Simulation summary

r2SCAN meta-GGA predicts that KAlSe2 (I-42d) has a lowest zone-center optical phonon frequency (negative if imaginary) of 52.54 cm^-1, an orientationally averaged electronic relative permittivity ε_r,∞ of 4.239, a zero-frequency electronic refractive index (directional average) of 2.059 and a refractive index difference n_e − n_o of -0.064.
HSE06 hybrid DFT gives tetragonal Ca1 Ge2 Pt1 Si1 (I4mm, no. 107) a volume per atom of 19.0 A^3/atom.
DFT (PBEsol) gives tetragonal As1 Cd1 Cs1 (P4/nmm, no. 129) a Hill shear modulus of 14.10 GPa, a VRH-averaged elastic modulus E of 34.43 GPa, an elastic stiffness constant C11 of 55.74 GPa, an elastic stiffness constant C12 of 9.24 GPa and an elastic stiffness constant C13 of 11.45 GPa.
HSE06 hybrid DFT gives orthorhombic Ba2 O7 Ta2 (Imma, no. 74) a theoretical E_gap of 4.54 eV.
HSE06 hybrid DFT gives LaYCN2O2 (P3m1) a theoretical minimum direct energy gap of 5.145 eV.
MACE-MPA-0 (machine-learned potential) gives hexagonal La1 Si1 Zn1 (P63/mmc, no. 194) a compression modulus of 68 GPa.
DFT (PBEsol) gives tetragonal Pb1 Si3 (P-4m2, no. 115) (remark: doubtful; metallic, and in good metals electrons carry most of the heat; the lattice part leaves out scattering by electrons, so may be too high) a lattice thermal conductivity parallel to c (300 K) of 22.86 W m-1 K-1.
SCAN predicts that rhombohedral Al1 Na1 O6 Pb1 Sn1 (R3, no. 146) has an energy relative to the composition-weighted average of NaAlPb2O6 and NaAlSn2O6 in their R3 forms of -6.525 meV per atom.
HSE06 hybrid DFT predicts that tetragonal Al6 Rh1 Sr1 (P4/mmm, no. 123) (remark: doubtful: it includes the strain energy of another functional's geometry) has a formation energy of -0.50 eV/atom.
WC gives scheelite YNbO4 a volume per atom of 12.2 A^3/atom. As measured, YNbO4 (C2/c) has a volume of 12.36 Å³/atom (diffraction).
DFT (PBEsol) predicts that trigonal Ag1 Ti1 (P-3m1, no. 164) ((2,2) superlattice) has a ρλ along the c-axis of 15.76 10⁻¹⁶ Ω m².
SevenNet-l3i5+D3(BJ) (machine-learned potential) gives orthorhombic Cd3 Mg2 S5 (Imm2, no. 44) (+2% biaxial strain parallel to (100)) an elastic strain energy of 4.731 meV per atom and an average in-plane normal stress (+ tensile, − compressive) of 1.612 GPa.
HSE06 hybrid DFT gives orthorhombic Cd2 S1 Se2 Zn1 (Imm2, no. 44) a theoretical minimum direct energy gap of 1.804 eV.
DFT (PBEsol) gives monoclinic Br3 Ca1 I1 K2 (Cm, no. 8) (+2% uniaxial deformation along [010]) a lowest zone-center optical phonon frequency (negative if imaginary) of 41.13 cm^-1, an orientationally averaged electronic relative permittivity ε_r,∞ of 3.148 and a zero-frequency electronic refractive index (directional average) of 1.774.
HISS predicts that monoclinic C1 Ge1 Si1 Sn1 (Cc, no. 9) (at 2.5 GPa) has a theoretical E_gap of 0.73 eV.
DFT (PBEsol) predicts that tetragonal At2 Cs1 Fr1 (P4/mmm, no. 123) has a highest Γ-point phonon frequency of the simulation cell of 54.56 cm^-1 and an energy relative to the composition-weighted average of FrAt and CsAt in their Pm-3m forms of 0.908 meV per atom.
DFT-LDA predicts that BaCu2O2 (I41/amd) (+3% shear strain between [100] and [001]) has a theoretical E_gap of 1.36 eV.
DFT (PBEsol) predicts that tetragonal Ge2 Rh2 Ti1 (I4/mmm, no. 139) (remark: without LO-TO splitting) has a highest optical phonon frequency at Γ of 346 cm^-1.
SevenNet-l3i5+D3(BJ) (machine-learned potential) gives alpha-Bi2SeO5 (Aem2) (+1.5% biaxial strain in the (001) plane) a volume per atom of 16.3 A^3/atom. In the lab, unstrained Bi2SeO5 (Aem2) shows a volume of 15.91 Å³/atom (293 K, diffraction).
DFT-LDA predicts that triclinic Ca2 Mg4 S1 Se5 (P-1, no. 2) has a formation energy of -1.54 eV/atom.
HSE12s+SOC gives cubic Au7 Rh1 (Fm-3m, no. 225) a near-Fermi-level density of states (DOS, window half-width ≈ 0.2 eV) of 0.447 states/eV per atom.
DFT (PBEsol) predicts that CoPt3Si8 (Pm-3m) has a volume per atom of 15.0 A^3/atom.
r2SCAN+D4 gives trigonal Se2 Si1 (P3221, no. 154) a theoretical E_gap of 1.96 eV. Experiment gives Se2 Si1 (phase not stated) a band gap of 2.4 eV.
r2SCAN meta-GGA predicts that tetragonal Al2 As1 In2 P3 (P-4m2, no. 115) (remark: without LO-TO splitting) has a highest optical phonon frequency at Γ of 421 cm^-1.